According to MACE-MPA-0+D3(BJ) (machine-learned potential), HfPb2O6 (P-31m, No. 162) has a mean atomic volume of 13.5 Å³ per atom.

According to DFT-r2SCAN, Mg6NiPtPd4 (I4/mmm, No. 139) (ε_[001] = +1.6%, uniaxial) has a cell length a of 4.233 Å, a c-axis length of 20.61 Å, a theoretical density of 7.422 g/cm^3, a mean nearest-neighbour (NN) spacing of 2.715 Å, a d_min(Pt–first shell) of 2.694 Å and a maximum first-shell bond length around platinum of 2.993 Å.

At the DFT-HSE06 level, Be2Cd2HgS5 (R3m, No. 160) shows a theoretical E_g^dir of 1.723 eV.

Measurements on unstrained YTaO4 (C2/c) find an optical gap of 5.0 eV (single crystal, absorption edge from Tauc plots of polarized transmittance). At the DFT-HSE06 level, M-YTaO4 (C2/c, No. 15) (ε_[100] = +1%, uniaxial) shows a theoretical E_g^dir of 5.931 eV, a strain energy per atom of 0.802 meV per atom and an axial stress under uniaxial loading (tensile positive) of 2.054 GPa.